Formula; Symmetry; Case; Functional; Remark; Result; measured
trigonal GeZrCSn; P3m1; -; WC; doubtful: it includes the strain energy of another functional's geometry; formation energy 0.40 eV/atom; -
cubic BiTe; Fm-3m; -; PET-MAD-S 1.6 (machine-learned potential); without LO-TO splitting; highest zone-center phonon frequency 91 cm-1; BiTe (P-3m1): highest zone-centre phonon = 128 cm⁻¹ (film, Raman at room temperature)
ZrCl2; -; 2D form; LDA; -; electron affinity 4.12 eV; -
rock salt VN; -; -; CHGNet 0.3.0 (machine-learned potential); -; "Poisson's ratio (Hill average) 0.473; longitudinal speed of sound in a polycrystal 6.201 km/s; transverse speed of sound in a polycrystal 1.413 km/s; elastic Debye temperature 232.9 K"; "Debye temperature = 420 K (B1, calorimetric, computed per mole of metal atoms, not per mole of all atoms, low-temperature specific heat); VN (Fm-3m): Poisson's ratio = 0.256 (film, VRH average of measured elastic constants)"